Simulation summary

formula; symmetry; case; method; result; experimental value
CsPbI3 (caesium lead iodide); I4/mcm, No. 140; S dopant on an I site (SI) (4-fold site), 8.33% S; PBE; "unit cell dimension a 8.646 Å; unit-cell parameter c 12.95 Å; doped-site bond distance d_avg, averaged over the 2 nearest neighbours 2.641 Å; lattice volume change on a per-atom basis -4.549 %"; -
ZrHf2S3Se3; Cm, No. 8; two-dimensional (2D) nanosheet, 2 layers; PBE+D3(BJ); cleavage energy Ecl 0.4 J/m^2; -
ZrHf2Se6; C2/m, No. 12; two-dimensional (2D) nanosheet, 2 layers; HSE06@PBE; ionisation energy 5.9 eV; -
MoLiC2 (11-20); R-3m, No. 166; 9.2 Å film; r2SCAN; electron work function 4.6 eV; -
Nb3CN2; P-6m2, No. 187; P dopant on a C site (PC), 1 in 4; PBEsol; ΔE_sub 0.4 eV; -
Nb2MnCoSb2; R3m; -; LDA; "calculated largest energy gap near the Fermi level 0.283 eV; calculated gap between the highest occupied and lowest unoccupied levels 0.283 eV"; -
ordered MoSe0.5S1.5; Cm, No. 8; two-dimensional (2D) nanosheet, 1 layer; r2SCAN+rVV10; calculated VBM–CBM gap 1.8 eV; MoSe0.5S1.5 (alloy, P63/mmc): optical gap = 1.79 eV (1 layer, photoluminescence)
Ge2SiN4; I-42d, No. 122; neutral vacancy on the N sublattice (VN), 28-atom cell; PBE+D3(BJ); "total spin moment ms of the cell 0.998 μ_B; largest local spin magnetic moment μ_spin 0.417 μ_B"; -